Computed values

Q: What does r2SCAN give for Ir2NiRhAl2 [P4mm] (at 5 GPa)?
A: The lattice constant a is 2.826 Å, the lattice constant c is 19.35 Å, the density is 12.89 g/cm³, the mean distance to the nearest neighbour is 2.521 Å and the mean distance from the Ir site to its first shell of neighbours is 2.738 Å.

Q: What does r2SCAN give for HfCoGa2 [Cmcm] ((100)-plane biaxial strain: +2%)?
A: The lattice constant a is 3.916 Å, the lattice constant b is 9.589 Å, the lattice constant c is 6.478 Å, the density is 10.29 g/cm³, the mean distance to the nearest neighbour is 2.503 Å and the shortest distance from Co to its first shell of neighbours is 2.428 Å.

Q: What does r2SCAN+D3(BJ) give for C6H8O4 [P1] (at 2 GPa)?
A: The lattice constant a is 4.222 Å, the lattice constant b is 4.366 Å, the lattice constant c is 8.267 Å, the density is 1.712 g/cm³, the mean distance to the nearest neighbour is 1.093 Å and the shortest distance from O to its first shell of neighbours is 0.975 Å.
When C6H8O4 (P1) is measured, a = 4.558, b = 4.747, c = 8.15 Å (293 K, X-ray diffraction, on the paper's own axes).

Task: estimate the r2SCAN result for LaOs4As12 [Im-3] (at 9 GPa).
Answer: lattice constant a 8.424 Å, density 9.992 g/cm³, mean distance to the nearest neighbour 2.470 Å, shortest distance from La to its first shell of neighbours 3.207 Å, longest distance from La to its first shell of neighbours 3.207 Å and change in volume -5.287 %
Measurements on LaOs4As12 (Im-3) at ambient pressure find a = 8.542 Å (single crystal, 295 K, single-crystal X-ray diffraction).

Q: What does r2SCAN give for Sr2Au2PAs [P-6m2] (uniaxially strained by +2.4% along [11-20])?
A: The lattice constant a is 4.420 Å, the lattice constant c is 8.479 Å, the density is 7.694 g/cm³, the mean distance to the nearest neighbour is 2.788 Å, the shortest distance from Sr to its first shell of neighbours is 3.265 Å and the longest distance from Sr to its first shell of neighbours is 3.378 Å.

Task: estimate the r2SCAN result for TaCu6Al5 [Cmmm] ((001)-plane biaxial strain: +0.8%).
Answer: lattice constant a 4.105 Å, lattice constant b 12.62 Å, lattice constant c 6.216 Å, density 7.191 g/cm³, mean distance to the nearest neighbour 2.521 Å and shortest distance from Ta to its first shell of neighbours 2.665 Å

Task: estimate the r2SCAN result for Al3NiPt [P3m1].
Answer: lattice constant a 4.114 Å, lattice constant c 5.045 Å, density 7.518 g/cm³ and mean distance to the nearest neighbour 2.472 Å

Task: estimate the r2SCAN result for bixbyite In2O3 ((111)-plane biaxial strain: -1.5%).
Answer: lattice constant a 10.13 Å, density 7.103 g/cm³, mean distance to the nearest neighbour 2.129 Å, shortest distance from In to its first shell of neighbours 2.109 Å, longest distance from In to its first shell of neighbours 2.265 Å and strain normal to the (111) plane 1.500 %
When unstrained In2O3 (D5_3, Ia-3) is measured, the density is 7.179 g/cm³. When unstrained In2O3 (bcc cubic, Ia-3) is measured, a = 10.118 Å.